* RaRu₂P₂ (space group I4/mmm): r2SCAN mass density 7.87 g/cc, E_hull (compound itself excluded from the hull) -236 meV/atom, cohesion energy 5.18 eV/atom, DOS(E_F) 0.33 per eV per atom
* FeNb3N3 (space group Pmma): r2SCAN site magnetic moment (max.) 3.30 μB, μ_0M_s 0.00 T, magnitude of the spin polarization at the Fermi level 0.0 %, lowest energy among non-FM spin configurations, referenced to FM -97 meV per magnetic atom
* CaYSi₂ (space group Amm2): r2SCAN ΔE_f -0.7 eV/atom
* TaCdPbSb (space group P4/nmm): r2SCAN ΔE_f 0.0 eV/atom
* CaPdCuAl3 (space group P-6m2), no spin: r2SCAN+rVV10 atomic volume 17 A^3/atom
* cadmium indium telluride (space group I4̄2m): HSE06 computed band gap E_g 1.4 eV; vs measured: CdIn2Te4 (I-4): band gap 1.27 eV (optical absorption)
* LaRu3B2 (space group P6/mmm): r2SCAN ΔE_f -0.4 eV/atom
* wurtzite-stannite copper cadmium germanium sulfide (space group Pmn2₁): r2SCAN+rVV10 lowest zone-center optical phonon frequency 47 1/cm, max. Gamma-point phonon frequency (incl. LO/TO splitting) 402 1/cm
* LiAuAl (space group P63/mmc): r2SCAN atomic volume 16 A^3/atom
* NH4CdCl3-type strontium hafnium selenide: r2SCAN+rVV10 conduction-band effective mass 0.51 m₀
* PbSn₂GeS₄ (space group R3m): HSE06 computed band gap E_g 0.6 eV
* Li₅BaAu (space group P4/mmm): r2SCAN+rVV10 mass density 3.73 g/cc, E_hull (compound itself excluded from the hull) 73 meV/atom, cohesion energy 2.17 eV/atom, DOS(E_F) 0.65 per eV per atom
* WMoS₄ (space group P6̄m2), carriers: electrons: HSE06 with spin-orbit coupling where it matters conduction-band effective mass 0.49 m₀
* SrYAl₂Si₂ (space group P6₃/mmc): isotropic Eliashberg theory in PBEsol superconducting critical temperature T_c from the isotropic Eliashberg equations 0.0 K
* lead bromide iodide (space group Pnma): r2SCAN electronic contribution to the dielectric constant 6.77
* NaInH₄ (space group I4₁/a): r2SCAN mass density 2.96 g/cc, E_hull (compound itself excluded from the hull) 68 meV/atom, cohesion energy 2.18 eV/atom